{"compound": "LuRu₃B₂", "space_group": "P6/mmm", "method": "r2SCAN", "heat of formation [eV per atom]": -0.51}
{"compound": "tin dichloride difluoride", "space_group": "Immm", "method": "rev-vdW-DF2", "heat of formation [eV per atom]": -1.70}
{"compound": "Y₃Th₂Si₃", "space_group": "P6₃/mcm", "method": "r2SCAN", "heat of formation [eV per atom]": -0.66}
{"compound": "KTcO₃", "space_group": "Pm3̄m", "method": "r2SCAN", "heat of formation [eV per atom]": -1.80}
{"compound": "AgPbMgF₅", "space_group": "Pbcn", "method": "r2SCAN", "heat of formation [eV per atom]": -2.69}
{"compound": "SrCa(O2)2", "space_group": "P2/c", "method": "HSE06", "heat of formation [eV per atom]": -1.95}
{"compound": "Tb₆MgO₆Cl₈", "space_group": "P3̄m1", "method": "r²SCAN+rVV10", "heat of formation [eV per atom]": -3.34}
{"compound": "Au₂Zn₂Sb", "space_group": "I4/mmm", "method": "PBEsol", "heat of formation [eV per atom]": -0.10}
{"compound": "Lu₄CuTe₈", "space_group": "Pm", "method": "r²SCAN+rVV10", "heat of formation [eV per atom]": -1.14}
{"compound": "Hf₄CN₃", "space_group": "R3̄m", "method": "PBEsol", "heat of formation [eV per atom]": -1.69}
{"compound": "CaAuSb", "space_group": "P63/mmc", "method": "r2SCAN", "heat of formation [eV per atom]": -0.92}
{"compound": "Na₉H₄F₅", "space_group": "Pmmn", "method": "HSE06+D3", "heat of formation [eV per atom]": -1.76}
{"compound": "LiAlTi2N4", "space_group": "P2/m", "method": "r2SCAN", "heat of formation [eV per atom]": -1.48}
{"compound": "Na₃WN₃", "space_group": "Cc", "method": "r2SCAN", "heat of formation [eV per atom]": -0.61, "measured": "formation enthalpy -358.7 kJ/mol, or -0.5311 eV/atom (high-temperature calorimetry)"}
{"compound": "Y₂PtAg", "space_group": "Fm3̄m", "method": "PBEsol", "heat of formation [eV per atom]": -0.77}
{"compound": "TlIn₃AsP₃", "space_group": "Pmm2", "method": "r²SCAN+rVV10", "heat of formation [eV per atom]": -0.23}